Simulation summary

- In2PN (P-4m2): DFT-PBE (remark: without LO-TO splitting) highest optical phonon frequency at Γ 417 cm^-1
- antifluorite Mg2Sn (Fm-3m): PET-OMAD-S (machine-learned potential) (remark: without LO-TO splitting) highest optical phonon frequency at Γ 211 cm^-1; vs measured: highest zone-centre phonon = 221 cm⁻¹ (antifluorite, ceramic, 300 K, Raman spectroscopy)
- RuNiAl3 (I4mm): DFT-PBE (remark: without LO-TO splitting) highest optical phonon frequency at Γ 411 cm^-1
- L12 Au3Li: optB88-vdW (remark: without LO-TO splitting) highest optical phonon frequency at Γ 250 cm^-1
- Al2AsSb (R3m): PET-OMat-S (machine-learned potential) (remark: without LO-TO splitting) highest optical phonon frequency at Γ 349 cm^-1
- cubic perovskite PbTiO3: DFT-PBEsol (remark: without LO-TO splitting) highest optical phonon frequency at Γ 486 cm^-1; vs measured: PbTiO3 (tetragonal, P4mm): highest zone-centre phonon = 794 cm⁻¹ (single crystal, A1(LO3) mode, Raman)
- Cd3ZnS4 (P-43m), (001)-plane biaxial strain: +1%: Stillinger-Weber (force field) (remark: without LO-TO splitting) highest optical phonon frequency at Γ 415 cm^-1
- Pd3Nb2S8 (Pbam): PET-OMat-S (machine-learned potential) (remark: without LO-TO splitting) highest optical phonon frequency at Γ 378 cm^-1